DFT results

At the DFT-r2SCAN level, Sr2BiTaO6 (R-3) (+3% biaxial strain in the (0001) plane, other dimensions held) shows a calculated band gap of 2.67 eV.
At the DFT-PBEsol level, AuSbSe2 (P3m1) shows a formation energy per atom of 0.07 eV/atom.
According to rev-vdW-DF2, Mg3GeO4 (Cm) has an atomic volume of 10.9 Å³ per atom.
At the PBEsol+D3 level, InAl3P2As2 (Pmm2) (uniaxial [100] strain of -0.8%) shows a directional harmonic mean hole mass ⟨1/mh*⟩⁻¹ of 0.247 m0.
At the DFT-PBEsol level, Fe3MnPtNi (P4mm) (remark: doubtful) shows a magnetic moment per atom of 1.02 μB per atom.
According to DFT-r2SCAN, In2AlSb3 (I-4m2) (+1% (001) biaxial strain) (remark: without LO-TO splitting) has a highest optical phonon frequency at Γ of 304 cm⁻¹.
At the DFT-PBE level, a 2D sheet of ScSbTe3 (remark: doubtful: the k-points may have missed a band edge, or a crossing of bands) shows a calculated min. direct gap of 1.095 eV.
According to DFT-r2SCAN, EuB6 (Pm-3m) has a highest spin moment of any atom of 6.734 μ_B.
As measured, TiO2 (C2/m) has a = 12.179, b = 3.741, c = 6.525 Å (powder, diffraction, on the paper's own axes) and a density of 3.73 g/cm³ (TiO2(B), monoclinic). According to DFT-PBEsol, TiO2(B) has a unit-cell edge length a of 12.18 angstrom, a cell parameter along the b axis of 3.734 angstrom, a c lattice constant of 6.537 angstrom, a density ρ of 3.732 g/cc, an average nearest-neighbor distance of 1.852 angstrom and a lattice parameter β (conventional cell) of 107.0 deg.
At the DFT-PBE level, Ca4PVS8 (C2/m) shows a near-Fermi-level density of states (DOS, window half-width ≈ 0.4 eV) of 0.364 states/eV per atom, a spin polarisation in the vicinity of the Fermi level of 37.70 % and a highest spin moment of any atom of 0.568 μ_B.
At the DFT-PBE level, Ir2NiCuAl4 (Cmmm) shows a near-Fermi-level density of states (DOS, window half-width ≈ 0.2 eV) of 0.304 states/eV per atom.
At the PW91 level, BaFe2SnO6 (P4/mmm) shows a magnetic moment per atom of 0.66 μB per atom.
According to rev-vdW-DF2, HfMoS4 (C2/m) has a near-Fermi-level density of states (DOS, window half-width ≈ 0.2 eV) of 0.594 states/eV per atom.
According to PBE+D3(BJ), hcp K (P63/mmc) (remark: doubtful: the k-mesh, or the interpolation on it, may be too coarse) has a near-Fermi-level density of states (DOS, window half-width ≈ 0.2 eV) of 0.745 states/eV per atom and an avg. Fermi velocity vF of 7.906 10⁵ m/s.
According to DFT-r2SCAN, Ag3Cu3Sn2 (Pm) has a shortest Sn nearest-neighbour distance of 2.697 angstrom and a longest Sn bond length in the first coordination shell of 3.098 angstrom.
According to GFN1-xTB (tight binding), Cu3AgCl4 (P-43m) (remark: doubtful) has a directional harmonic mean hole mass ⟨1/mh*⟩⁻¹ of 2.877 m0.